DFT results

When Al8Cr4Th (space group I4/mmm, #139) is calculated with DFT-LDA, the magnetic moment is 0.0 μB/atom.

When the tetragonal BMo2(101) surface (space group I4/mcm, #140) is calculated with GGA-PBE, the work function φ is 4.0 eV.

When Ca2Pb3Y3 (space group P6_3/mcm, #193) is calculated with GGA-PBE, the cell volume per atom is 31 Å^3/atom.

When CuSc2Se4Tl (space group R3m, #160) (ion: Cu, by: vacancy, directions: 1) is calculated with r2SCAN (on a learned potential's structures, which DFT didn't relax again where its forces were small, with any size correction from that potential's own relaxations), the migration barrier for vacancy-mediated Cu diffusion is 0.32 eV.

We ran GGA-PBE on Ba2Bi (space group I4/mmm) and found that its magnetic moment is 0.0 μB/atom.

When the AcGaSi(110) surface (space group Pmma, #51) is calculated with r²SCAN, the surface energy is 0.9 J/m2.

We ran HSE on Be2TeSe (space group Pna21) and found that its calculated smallest direct band-gap energy Eg,dir is 3.44 eV, its density is 4.76 g/cm³ and its energy above the convex hull of competing phases is 30 meV/atom.

When a surface of H3CO–Si–Si(O)–SH dimers at a strain of +1% is calculated with Quantum ESPRESSO (PBE, equivalent core), the 2p core-level shift (CLS) of the left silicon atom is 0.75 eV.

When BN: monolayer hexagonal BN with 1 C, 1 O and 1 H added, and 1 B and 2 N removed, structure 6f865d is calculated with our DFT code (PBEsol), the energy relative to the starting structure is -1.86 eV.

We ran r2SCAN+rVV10 on LiTiBi (space group P4/nmm) and found that its calculated E_gap is 0.0 eV.

We ran DD-r2SCANH with spin-orbit coupling on Al2Li2O5Zn (space group C2/m, #12) and found that its offset of the lowest direct gap above the band gap computed with DD-r²SCANH is 0.08 eV.

We ran r²SCAN on LaPtGe3 (space group I4mm) and found that its magnetic moment is 0.0 μB/atom.

When ⅓ Cl + ⅓ F + ⅓ H on diamond (111) at +2% strain is calculated with our DFT code (LDA), the reaction energy for surface grafting is 0.722 eV per site, the ionization energy is 6.28 eV and the electron affinity is 2.29 eV.

As measured, CuNdO2 (R-3m) has an optical gap of 3.14 eV (powder). When delafossite-type CuNdO2 is calculated with r²SCAN (remark: 4f levels left out), the calculated smallest direct band-gap energy Eg,dir is 2.75 eV.

We ran r²SCAN on F6LaPbTl (space group Imm2, #44) and found that its formation energy from the elements is -3.2 eV atom⁻¹.

When the Ba2P2Zn(100) surface (space group Ibam, #72) is calculated with HSE06, with the vacuum from r2SCAN+rVV10, the IP (HSE06) is 2.79 eV and the electron affinity (EA) from the HSE06 hybrid functional is 1.57 eV.

We ran HSE06 with PBE spin-orbit shift and PBE potential alignment on AlSb on −0.6%-strained AlGa3Sb4 (cation first) (remark: positive if it keeps its carrier in the second material) and found that its VBM offset is 0.287 eV and its conduction band discontinuity is 0.318 eV.

When AlHMo5Si9 (space group C2, #5) (no spin) is calculated with r²SCAN, the cell volume per atom is 13 Å^3/atom.

When interstitial He in ZrTaC2 (space group R-3m) is calculated with r²SCAN, the single-atom helium binding energy in the host is -4.68 eV, the change in cell volume induced by one extra helium atom is 5.1 Å^3 and the change in total magnetic moment of the cell on adding one He atom is 0.00 μB.

When the (101) surface of TcNi3Ge4 (space group Pm) is calculated with PET-MAD, the ETS for H2 dissociation (relaxed and evaluated with an ML potential) is -0.57 eV, the adsorption energy of intact H2 from a machine-learned potential, with geometries optimized by the same potential is -0.58 eV and the dissociative adsorption energy of H2 with fragments on neighboring sites, relaxed and evaluated with a machine-learned potential is -0.71 eV.

Experimentally, CaN2Si (Pbca) has a volume of 12.11 Å³/atom (150 K, diffraction). When CaN2Si (space group P2_12_12_1, #19) is calculated with r²SCAN, the cell volume per atom is 12 Å^3/atom.

When RbNa3Li2Sb2 (space group R-3m) is calculated with r2SCAN+rVV10, the formation energy from the elements is -0.6 eV atom⁻¹.

When the cubic NNb(210) surface is calculated with r2SCAN+rVV10 (remark: perhaps lowered by a distortion), the surface energy is 2.1 J/m2.

When CuS2Sc (space group P3m1, #156) is calculated with r²SCAN, the density is 3.96 g/cm³ and the E_coh per atom is 4.95 eV atom⁻¹.

When Ga-doped Ge with a doping level of 10^20.11 cm⁻³ and a growth temperature of 600 °C is calculated with VASP (PBEsol with hybrid band edges), the log₁₀ of the hole density in cm⁻³ is 20.11, the log10 of the compensating charge concentration in cm⁻³ is 12.41 and the chemical potential excess over saturation is -0.160 eV.

When the (001) surface of LaRu2Si2 (space group I4/mmm) (another cut) is calculated with GGA-PBE, the surface energy is 1.4 J/m2.

When AsIrSc (space group P-62m, #189) is calculated with GGA-PBE, the density is 10.34 g/cm³, the energy above the convex hull of competing phases is -7 meV/atom, the E_coh per atom is 5.77 eV atom⁻¹ and the DOS at EF is 0.59 per eV per atom.

In experiments on ErVO4 (I41/amd), the volume is 13.17 Å³/atom (diffraction). We ran r²SCAN on ErVO4 (space group I41/amd) and found that its cell volume per atom is 13 Å^3/atom.

When AsLa2Ni2 (space group Cmcm, #63) is calculated with r2SCAN+rVV10, the cell volume per atom is 22 Å^3/atom.

When the Cl2FNbO(100) surface (space group Cmc2_1, #36) is calculated with r2SCAN+rVV10, the semi-local DFT ionization potential (IP) is 8.45 eV and the CBM depth below vacuum (semi-local functional) is 6.45 eV.

When PbS8V6 (space group P1, #1) is calculated with r²SCAN, the cell volume per atom is 17 Å^3/atom.

When HfP2S6 (space group Fdd2, #43) is calculated with G0W0@r2SCAN, the calculated fundamental band gap from G₀W₀ is 3.68 eV.